Calculated properties

We ran r2SCAN on AlMg₂LiO₄ (I4/mmm, #139) and found that its calculated density is 3.54 g/cc and its cohesive energy per atom is 5.42 eV atom⁻¹. We ran r2SCAN on WAcLuO₆ (P2₁/m, #11) and found that its magnetic moment is 0.0 Bohr magnetons per atom. We ran r2SCAN on MoNbSr₂O₆ (I4/m, #87) and found that its heat of formation is -2.9 eV atom⁻¹. When MnRe₂B₂ (P4/mbm, #127) is calculated with r2SCAN, the largest local moment is 3.04 Bohr magnetons, the saturation magnetization is 0.00 T, the unsigned degree of spin polarisation at E_F is 0.0 % and the energy of the lowest non-ferromagnetic order relative to the ferromagnetic state is -243 meV per magnetic atom. When Mn2O2(SeO4) (C2) is calculated with r2SCAN+U+rVV10, the mean atomic volume is 11 Å³/atom. When WZn₃Pb₃Si₂O₁₂F₂ (P321, #150) is calculated with HSE06, the calculated band gap is 4.7 eV. When HBO₂ (Cmc2₁, #36) is calculated with r2SCAN+rVV10, the mean atomic volume is 6 Å³/atom. In the lab, HBO2 (P21/c) shows a volume of 8.88 Å³/atom (diffraction). When Ir₆TiHfB (P4/nmm, #129) is calculated with r2SCAN, the magnetic moment is 0.0 Bohr magnetons per atom. We ran r2SCAN on RhCo₃ (Pm-3m, #221) and found that its calculated density is 9.76 g/cc, its energy above the convex hull of competing phases is 10 meV per atom, its cohesive energy per atom is 4.90 eV atom⁻¹ and its DOS at the Fermi level is 0.81 per eV per atom. When MnN₆ (P-3m1, #164) is calculated with PBE, the heat of formation is 0.5 eV atom⁻¹. Measurements on MnN6 (phase not stated) find a formation enthalpy of 92.2 kcal/mol (298 K). When MgSeO₄ (Cmcm, #63) is calculated with HSE06, the calculated band gap is 5.3 eV. We ran r2SCAN on VNb₃S₆ (P6₃22, #182) and found that its heat of formation is -1.4 eV atom⁻¹. When Y2Hf5O13 (P1) is calculated with PBE, the mean atomic volume is 12 Å³/atom. When NbI2 (F-43m) is calculated with r2SCAN+rVV10, the heat of formation is -0.5 eV atom⁻¹. We ran PBE on InRhEr (P-62m, #189) and found that its mean atomic volume is 21 Å³/atom. In the lab, InRhEr (P-62m) shows a volume of 20.59 Å³/atom (diffraction). We ran HSEsol on Be₂SrP₂ (I4/mmm, #139) and found that its calculated band gap is 1.2 eV. When Cs2TlLuF6 (Fm-3m) is calculated with HSE06, the calculated E_g^dir is 6.29 eV. When Heusler InAu₂Y is calculated with PBE, the magnetic moment is 0.0 Bohr magnetons per atom. We ran PBE on SeS₂ (C2, #5) (spin-restricted) and found that its calculated band gap is 2.0 eV. We ran r2SCAN+U+rVV10 on MoVCsCl₆ (P3m1, #156) and found that its calculated density is 3.04 g/cc and its energy above the convex hull of competing phases is 32 meV per atom. We ran r2SCAN+rVV10 on Sn₂PbClF₅ (Cm, #8) and found that its calculated band gap is 3.3 eV. We ran HSE06 on PdSi₂Se₅ (Amm2, #38) and found that its calculated E_g^dir is 2.25 eV. When Mo₃WLaN₅ (P4mm, #99) is calculated with r2SCAN, the bulk modulus B_0 is 251 GPa. When SnAgLu (P6₃mc, #186) is calculated with PBE, the mean atomic volume is 23 Å³/atom. When CuNCl (Pbam) is calculated with r2SCAN+rVV10, the mean atomic volume is 22 Å³/atom. We ran derived from the RPA on formation and cohesion (on PBEsol's orbitals) on NiMgGe (Pnma, #62) and found that its E_form(RPA) normalised by the number of Mg atoms is -1.11 eV. When Ni₄CoO₈P (I-4m2, #119) is calculated with r2SCAN, the magnetic moment is 0.3 Bohr magnetons per atom. When Pd₂Ho₂SbTe (P-4m2, #115) is calculated with r2SCAN (remark: 4f levels left out), the calculated band gap is 0.0 eV. We ran HSE06 on Rb13Fe4O17 (P1) and found that its mean atomic volume is 21 Å³/atom. We ran r2SCAN on Ni₆B₅ (C2, #5) and found that its Ni d-band mismatch vs. Cu (occupied states) is 0.50 eV. We ran DD-r2SCANH with spin-orbit coupling on Cu3ScS3 (R-3) and found that its excess of the smallest direct bandgap over the fundamental bandgap at the DD-r2SCANH level is 0.18 eV. We ran r2SCAN+rVV10 on IrSbTe (Pca2₁, #29) and found that its heat of formation is -0.5 eV atom⁻¹.